First-principles data

We ran EAM (force field) on TiPd2 in I4/mmm (+3% uniaxial strain along [100]) (remark: without LO-TO splitting) and found that its top zone-centre optical mode is 232 1/cm.
When Hf₂PdAg in Fm3̄m is calculated with r2SCAN (remark: without LO-TO splitting), the top zone-centre optical mode is 129 1/cm.
We ran PBEsol on Hf2MoAl3 in R-3m (remark: without LO-TO splitting) and found that its top zone-centre optical mode is 490 1/cm.
When SrZnGaGe2 in I-4m2 is calculated with r2SCAN (remark: without LO-TO splitting), the top zone-centre optical mode is 217 1/cm.
When InAlPAs in Cc is calculated with PBEsol (remark: without LO-TO splitting), the top zone-centre optical mode is 427 1/cm.
When Fe₆ZnGe in P4/mmm (+1.6% biaxial (001) strain at constant perpendicular cell length) is calculated with SevenNet-0 (machine-learned potential) (remark: without LO-TO splitting), the top zone-centre optical mode is 219 1/cm.
We ran LDA on CdAlBiSe in R3m (remark: without LO-TO splitting) and found that its top zone-centre optical mode is 337 1/cm.
We ran HSE06 on SrPdCuGe₂ in I4̄m2 (remark: without LO-TO splitting) and found that its top zone-centre optical mode is 200 1/cm.
When TaNbCr4 in F-43m (on the lattice of HfNbCr4) is calculated with PBEsol (remark: without LO-TO splitting), the top zone-centre optical mode is 394 1/cm.
When Sn3PbSi2 in Imm2 (+2.4% biaxial strain in the (100) plane) is calculated with PBEsol (remark: without LO-TO splitting), the top zone-centre optical mode is 309 1/cm.
We ran PBEsol on MoNi₆Zn in P4/mmm (remark: without LO-TO splitting) and found that its top zone-centre optical mode is 290 1/cm.
We ran PBEsol on Rb₂CsTcO₄ in I4̄ (remark: without LO-TO splitting) and found that its top zone-centre optical mode is 792 1/cm.
We ran PBEsol on ZrIn2Ga in I4/mmm (remark: without LO-TO splitting) and found that its top zone-centre optical mode is 192 1/cm.
When CsRbLi₂S₂ in P4mm is calculated with PET-OMat-S (machine-learned potential) (remark: without LO-TO splitting), the top zone-centre optical mode is 364 1/cm.
We ran BLYP+D3(BJ) on BeCd₃S₄ in P4̄3m ((001) plane strained biaxially by -0.5%) (remark: without LO-TO splitting) and found that its top zone-centre optical mode is 487 1/cm.
We ran LDA on TlSbTe2 in R3m (remark: without LO-TO splitting) and found that its top zone-centre optical mode is 146 1/cm.
When Zr₂PdNiZn₂In₂ in P4̄m2 is calculated with r2SCAN (remark: without LO-TO splitting), the top zone-centre optical mode is 224 1/cm.
We ran r2SCAN on Mg2SeTe in R3m (-3.6% biaxial strain in the (0001) plane, other dimensions held) (remark: without LO-TO splitting) and found that its top zone-centre optical mode is 333 1/cm.
We ran PBEsol on indium phosphide ((110) plane strained biaxially by -2%) (remark: without LO-TO splitting) and found that its top zone-centre optical mode is 307 1/cm. Experimentally, unstrained InP (zinc blende (B3), F-43m) has a highest zone-centre phonon of 306.9 cm⁻¹ (confocal micro-Raman).
When MoRu in Pmma is calculated with PBEsol (remark: without LO-TO splitting), the top zone-centre optical mode is 216 1/cm.
We ran r2SCAN on Zn₄O₃S in I4̄2m (under 4 GPa pressure) (remark: without LO-TO splitting) and found that its top zone-centre optical mode is 524 1/cm.
We ran PET-OMat-S (machine-learned potential) on La₂AuSb in P4/mmm (remark: without LO-TO splitting) and found that its top zone-centre optical mode is 133 1/cm.
When HgZnCdSe₃ in Cc (-1% uniaxial deformation along [010]) is calculated with Stillinger-Weber (force field) (remark: without LO-TO splitting), the top zone-centre optical mode is 311 1/cm.
When zinc oxide ((101̄0) plane strained biaxially by -1%) is calculated with HSE06 (remark: without LO-TO splitting), the top zone-centre optical mode is 553 1/cm. In the lab, unstrained ZnO (P63mc) shows a highest zone-centre phonon of 551.7 cm⁻¹ (single crystal, 10 K, inelastic neutron scattering).
When RbTaF3 in Pm-3m (-0.75% biaxial strain in the (001) plane) is calculated with PBEsol (remark: without LO-TO splitting), the top zone-centre optical mode is 451 1/cm.
We ran PBEsol on YTiRh₂ in P4/mmm (remark: without LO-TO splitting) and found that its top zone-centre optical mode is 277 1/cm.
When Sr2CN2F2 in P-3m1 (-0.5% uniaxial strain along [1-100]) is calculated with HISS (remark: without LO-TO splitting), the top zone-centre optical mode is 2204 1/cm.
We ran r2SCAN on Ca₅VO₆ in C2/m (uniaxial [010] strain of +2%, laterally clamped) (remark: not the ground state; without LO-TO splitting) and found that its top zone-centre optical mode is 481 1/cm.
We ran PET-OMat-S (machine-learned potential) on Pt₃Sn₂Pb in R32 (remark: without LO-TO splitting) and found that its top zone-centre optical mode is 171 1/cm.
When HfTi₂Te₆ in P3̄1m (-3% biaxial (0001) strain at constant perpendicular cell length) is calculated with r²SCAN+D3(BJ) (remark: without LO-TO splitting), the top zone-centre optical mode is 267 1/cm.
We ran r2SCAN on BaRaCaSO₆ in F4̄3m (remark: doubtful: two programs disagree under PBEsol; without LO-TO splitting) and found that its top zone-centre optical mode is 707 1/cm.
We ran MACE-MPA-0 (machine-learned potential) on Pb₅SSe₂Te₂ in I4mm (remark: without LO-TO splitting) and found that its top zone-centre optical mode is 219 1/cm.